According to PBEsol, fluorite-type NiSi2 (wavelength: 555, thickness: 10) has a yellowness b* of -9, a chroma C* of 9, a share of sunlight that a flat surface absorbs of 45 %, a transmittance of daylight through a film 10 nm thick of 19 %, a width of the hyperbolic range of photon energy of 0.00 eV and a contrast of the reflectance between polarisations at 555 nm of 0 points.

According to r²SCAN, HgIn4P4S (I-4, no. 82) has a net moment of 0.00 μB per atom.

According to PBEsol, La3PtSi2 (Pnma, no. 62) has a shear modulus of 28 GPa and a Young's modulus of 72 GPa.

At the AMSET without the carriers' screening of phonons (r2SCAN's bands fitted to HSE06's, with spin-orbit coupling) level, Ca3BN3 (P4/mmm) shows a mobility of holes at 900 K by AMSET of 3 cm²/(V s), a peak power factor with holes at 900 K by AMSET of 5.5 μW/(cm K²), a Seebeck coefficient with 10¹⁹ holes per cm³ at 900 K by AMSET of 482 μV/K, a peak figure of merit with holes at 900 K for an assumed lattice of 0.40, a mobility of holes at 900 K by AMSET along the second-best axis of 5 cm²/(V s) and a rate at which polar phonons scatter holes in the pure crystal at 900 K of 593.7 per ps.

At the HSE06+D3 level, InSbTe4 (C2/m) shows a volume of 29.0 Å³ per atom.

At the r2SCAN+rVV10 level, InSe2 (P2_1/c, no. 14) shows a density of 5.84 g/cm³, an energy above competing phases of 47 meV/atom and a cohesive energy of 3.20 eV/atom.

According to r2SCAN+U, CuP3O9 (P2_12_12_1, no. 19) has a largest atomic moment of 1.12 μB, a magnetisation of 0.15 T and a lead of parallel spins over the best other order of 1 meV per magnetic atom.

At the r2SCAN+rVV10 level, BiSc4Te3 (R3m, no. 160) shows a volume of 25.6 Å³ per atom.

According to r²SCAN, Th2Zn17-type Sm2Fe15Al2 (R-3m) has a bulk modulus of 121 GPa.

At the r2SCAN+U level, spinel CoRh2O4 shows a shear modulus of 61 GPa and a Young's modulus of 167 GPa.

According to r2SCAN's bands fitted to HSE06's (with spin-orbit coupling), Cu2SiSe3 (Cc, no. 9) has a band gap of the bands used, in HSE06 with spin-orbit coupling of 1.42 eV.

At the r²SCAN level, Cu2HgSiTe3S (Cm, no. 8) shows a shear modulus of 24 GPa and a Young's modulus of 64 GPa.

According to r2SCAN+rVV10, GaSbS4 (P2/m, no. 10) has a calculated band gap of 0.48 eV.

At the r²SCAN level, Pd5SnTe2 (Pbam) shows a mean ε2 of the transitions between bands from 800 to 2500 nm of 42.7, a mean absorption of a small sphere in water from 700 to 1350 nm of 5.0 μm² per μm³ and a mean absorption of a small sphere in water from 400 to 700 nm of 20.3 μm² per μm³.

According to r2SCAN+rVV10, tetragonal Sr2ZnMoO6 has a density of 5.85 g/cm³, an energy above competing phases of -13 meV/atom and a cohesive energy of 5.52 eV/atom.

According to r²SCAN, GaAlTe3 (Cc, no. 9) has a volume of 32.4 Å³ per atom.

At the r²SCAN level, Cu2ZnSiSeS3 (Pc, no. 7) shows a volume of 18.7 Å³ per atom.

According to r²SCAN, the (10-3) surface of Dy2Hg3 (P21/m) has a surface energy of 0.99 J/m².

According to Boltzmann equation in r2SCAN, Y3PdO (Cmcm) has a share of the lattice thermal conductivity that is tunnelling between modes at 300 K by the Boltzmann equation in r2SCAN of 9.02 % and a mean width of the phonons, as a share of their frequency, at 300 K by the Boltzmann equation in r2SCAN of 3.58 %.

At the HSE06 level, CsCdP (P63/mmc) shows a calculated least direct gap of 0.97 eV, a calculated band gap with spin-orbit coupling of 0.94 eV, a density of 4.65 g/cm³ and an energy above competing phases of 13 meV/atom.

According to r²SCAN, HoNiO3 (Pnma, no. 62) (remark: 4f moments left out) has a largest atomic moment of 1.32 μB and a lead of parallel spins over the best other order of 12 meV per magnetic atom.

According to r2SCANh, fergusonite LaNbO4 (C2/c, no. 15) has a calculated least direct gap of 5.28 eV, a calculated band gap with spin-orbit coupling of 5.19 eV, a density of 5.89 g/cm³ and an energy above competing phases of -86 meV/atom. In experiments on it, the optical gap is 4.35 eV (from a fit that allows for excitons, at an unstated temperature, by diffuse reflectance, on a powder), the band gap is 4.35 eV (monoclinic fergusonite, powder, UV-vis diffuse reflectance) and the density is 5.906 g/cm³ (monoclinic, powder, X-ray density, XRD unit cell).

At the r2SCAN+rVV10 level, Cs2Se(111) (Pnma, no. 62) (remark: perhaps lowered by a distortion) shows a surface energy of 0.32 J/m².

According to Boltzmann equation in r2SCAN, orthorhombic CaTiO3 (Pnma, no. 62) has a share of the lattice thermal conductivity that is tunnelling between modes at 300 K by the Boltzmann equation in r2SCAN of 41.51 %, a ratio of the best direction's lattice thermal conductivity to the worst's at 300 K by the Boltzmann equation in r2SCAN of 1.12, a lattice thermal conductivity in its worst direction at 300 K by the Boltzmann equation in r2SCAN of 3.02 W/(m K), a mean width of the phonons, as a share of their frequency, at 300 K by the Boltzmann equation in r2SCAN of 6.07 % and a mean lattice thermal conductivity in r2SCAN at 300 K of 3.16 W/(m K). In the lab, it shows a thermal conductivity of 4.06 W/(m K) (polycrystal, 95.2% dense, 320 K, less the electrons' part, laser flash).